DFT results

Q: What does PBEsol give for Sc2Ni2SnS (R3m)?
A: The ρ is 5.890 g cm⁻³, the average distance from each atom to its closest neighbor is 2.441 angstrom, the unit-cell parameter a is 4.161 angstrom, the c-axis lattice parameter is 20.20 angstrom and the mean S-site bond distance (CN = 4) is 2.507 angstrom.

Task: estimate the LDA result for LaYCo4Au4As4 (Pm, no. 6) (under uniaxial strain of +2% in the [100] direction).
Answer: electronic density of states near the Fermi level (within about 0.4 eV) 0.774 states/eV per atom, electron spin polarization in an energy window around EF -7.20 % and highest spin magnetic moment among all atomic sites 0.233 μB

Task: estimate the PBEsol result for a two-dimensional (2D) nanosheet of Hf3VS8.
Answer: electronic density of states near the Fermi level (within about 0.2 eV) 0.339 states/eV per atom, electron spin polarization in an energy window around EF 97.08 % and highest spin magnetic moment among all atomic sites 0.984 μB

Q: What does LDA give for V2S3Se (P-6m2, no. 187) (P-6m2 chemical order, 20% hetero-pairs) (remark: doubtful: it includes the strain energy of another functional's geometry)?
A: The configurational energy (P3m1 ordering taken as zero) is 0.922 meV atom⁻¹.

Q: What does PBE give for a sheet of SnGeS2TeSe (+1% uniaxial strain in its plane, at right angles to a shortest lattice vector)?
A: The unit-cell parameter a is 3.647 angstrom, the b-axis lattice constant is 13.11 angstrom, the average distance from each atom to its closest neighbor is 2.578 angstrom, the thickness excluding van der Waals radii is 3.946 angstrom, the minimum distance from Te to its nearest neighbors is 2.830 angstrom and the longest center-to-vertex distance in the Te coordination polyhedron is 2.962 angstrom.

Q: What does LDA give for Si4GeSn3 (Cm, no. 8)?
A: The bulk modulus K is 66 GPa.

Task: estimate the r2SCAN result for Ta2WMoSi8 (Cmm2).
Answer: E_form -0.37 eV atom⁻¹

Task: estimate the WC result for a two-dimensional (2D) nanosheet of InSbSeTe2 (in-plane εxx = εyy = +6%).
Answer: average electron effective mass 0.15 m_e

Task: estimate the rev-vdW-DF2 result for Si2SeCTe5 (P3m1, no. 156) (at 4 GPa) (remark: doubtful: the cell's symmetry or starting geometry may have kept it from a lower structure).
Answer: electronic density of states near the Fermi level (within about 0.2 eV) 0.538 states/eV per atom

Q: What does PBEsol give for WMo (Ama2, no. 40) ((010) plane strained biaxially by +0.8%)?
A: The electronic density of states near the Fermi level (within about 0.2 eV) is 0.421 states/eV per atom, the strain energy is 2.851 meV atom⁻¹ and the average in-plane normal stress (+ tensile, − compressive) is 3.764 GPa.

Q: What does PBEsol give for Ba2CoNiTe4 (P4mm, no. 99)?
A: The mean atomic volume is 27.9 Å3/atom.

Task: estimate the PBEsol result for InScN2 (P4/mmm).
Answer: bulk modulus K 194 GPa

Task: estimate the PBE0@PBE result for Ga6PAs5 (P3m1, no. 156) ((10-10) plane strained biaxially by +1.2%).
Answer: calculated band-gap energy 1.79 eV

Q: What does HSE06 give for HfZr4O10 (I4/m)?
A: The calculated band-gap energy is 4.99 eV.

Q: What does LDA give for BiVS4 (P2/m, no. 10) ((100) plane strained biaxially by +3%)?
A: The electronic density of states near the Fermi level (within about 0.2 eV) is 0.410 states/eV per atom and the highest spin magnetic moment among all atomic sites is 0.122 μB.

Task: estimate the PBE result for Ge2SiC (Pmm2, no. 25) (under uniaxial strain of -1% in the [010] direction).
Answer: mean atomic volume 16.3 Å3/atom

Task: estimate the LDA result for Cs2NaYCl6 (I4/mmm, no. 139).
Answer: mean atomic volume 28.1 Å3/atom
Experiment gives Cs2NaYCl6 (Fm-3m) a volume of 30.97 Å³/atom (diffraction).

Task: estimate the PBEsol result for anti-Ruddlesden-Popper Ca4Sb2O (I4/mmm) (-0.8% biaxial strain in the (001) plane) (remark: without LO-TO splitting).
Answer: highest phonon wavenumber at q = 0 (without LO–TO splitting) 365 cm-1

Task: estimate the PBEsol result for FeB-type YNi (at 2.5 GPa).
Answer: longest center-to-vertex distance in the Y coordination polyhedron 2.869 angstrom and volume change -2.845 %

Task: estimate the rev-vdW-DF2 result for Sc2Ge2Te5 (P-3m1).
Answer: mean atomic volume 28.5 Å3/atom

Task: estimate the r2SCAN result for InB5P6 (Cm, no. 8).
Answer: mean atomic volume 13.7 Å3/atom

Task: estimate the r2SCAN result for NiPd2Zn (P4/mmm, no. 123).
Answer: calculated band-gap energy 0.00 eV

Q: What does r2SCAN give for Ga5AlSb6 (P3m1, no. 156) (at 1.5 GPa)?
A: The unit-cell parameter a is 4.309 angstrom, the c-axis lattice parameter is 21.06 angstrom, the ρ is 5.425 g cm⁻³, the average distance from each atom to its closest neighbor is 2.632 angstrom, the minimum distance from Sb to its nearest neighbors is 2.629 angstrom and the longest center-to-vertex distance in the Sb coordination polyhedron is 2.653 angstrom.

Task: estimate the LDA result for SrLa (R-3m, no. 166).
Answer: E_form 0.16 eV atom⁻¹